- Al₂BAs₃ (P3m1), [1-100]–[0001] shear strain: +3.6%: DFT (PBEsol) average nearest-neighbor distance 2.264 angstrom, shortest Al–neighbor distance in the first coordination shell 2.385 angstrom, maximum distance from Al to its first-shell neighbors 2.467 angstrom
- Li₂AgPb (F-43m): PET-OMAD-S (machine-learned potential) average volume per atom 18 Å³ per atom [measured: volume 18.61 Å³/atom (diffraction)]
- BeZnS₂ (R3m), uniaxial [0001] strain of +1%: HSE06@PBE theoretical smallest direct gap 4.449 eV
- anti-La2O3-type Mg₃Sb₂: DFT (PBEsol) B0 45 GPa [measured: bulk modulus 38 GPa (trigonal CaAl2Si2-type, 300 K, equation of state fit to powder XRD)]